Calculated properties

cubic double perovskite MoO6Sr2Zn by DFT (PBE) (remark: doubtful) -> hole effective mass (harmonic mean over directions) 0.725 m_e
α-aluminum fluoride (R-3c, no. 167), (0001)-plane biaxial strain: +2% by DFT (PBEsol) -> cell volume per atom 11.6 Å³/atom [experiment: unstrained AlF3 (R-3c): volume = 10.90 Å³/atom (diffraction)]